* γ-molybdenum monocarbide: PW91 electronic DOS in a window of about ±0.2 eV centered on the Fermi energy 0.210 states/eV per atom, avg. Fermi velocity v_F 5.677 10⁵ m/s
* orthorhombic ordered W0.5Mo0.5 in Cmmm, +0.8% biaxial strain in the (100) plane: CHGNet 0.3.0 (machine-learned potential) cell volume per atom 16.1 Å³ per atom
* hexagonal CaSi (calcium monosilicide) in P63/mmc: revPBE (remark: doubtful: it includes the strain energy of another functional's geometry) E_form -0.02 eV/atom; vs measured: CaSi (Cmcm): formation enthalpy = -99.21 kJ/mol (powder, 298 K, Knudsen effusion mass spectrometry and microbalance)
* orthorhombic YScAlN3 in Imm2, -3% biaxial strain in the (010) plane: PBEsol computed E_g (direct) 1.162 eV
* trigonal PbHgSeTe in P3m1: GLLB-SC computed E_g (direct) 0.707 eV
* cubic RhCo3 in Pm-3m: PET-OMat-S (machine-learned potential) (remark: without LO-TO splitting) highest optical phonon frequency at Γ 220 cm⁻¹
* rhombohedral Bi3Sb5 in R3m, +2.25% shear strain between [0001] and [11-20]: PBE average nearest-neighbor distance 2.981 Å, minimum distance from Bi to its nearest neighbors 3.014 Å, distance from Bi to its farthest first-shell neighbor 3.044 Å
* rhombohedral ScBi2BO6 in R3: PET-OMat-S (machine-learned potential) (remark: without LO-TO splitting) highest optical phonon frequency at Γ 1088 cm⁻¹
* Cu2PbO2 in C2/c, -1.5% biaxial strain in the (010) plane: r²SCAN distance from Pb to its farthest first-shell neighbor 2.471 Å, strain perpendicular to the (010) plane 2.172 %
* Ga3AlSbPAs2 in Pm, +1.5% biaxial strain in the (001) plane: PBEsol strain energy 4.494 meV/atom, mean in-plane stress σ_∥ (positive = tensile) 2.111 GPa
* rhombohedral MnFe3 in R-3m, +1% biaxial strain in the (11-20) plane: PBEsol electronic DOS in a window of about ±0.2 eV centered on the Fermi energy 1.183 states/eV per atom, avg. Fermi velocity v_F 2.654 10⁵ m/s, spin polarization near the Fermi level 51.98 %, highest spin moment of any atom 2.066 Bohr magnetons, mean in-plane stress σ_∥ (positive = tensile) 4.265 GPa
* LiPbN in P42/mmc, at 6 GPa: PBE (remark: without LO-TO splitting) highest optical phonon frequency at Γ 840 cm⁻¹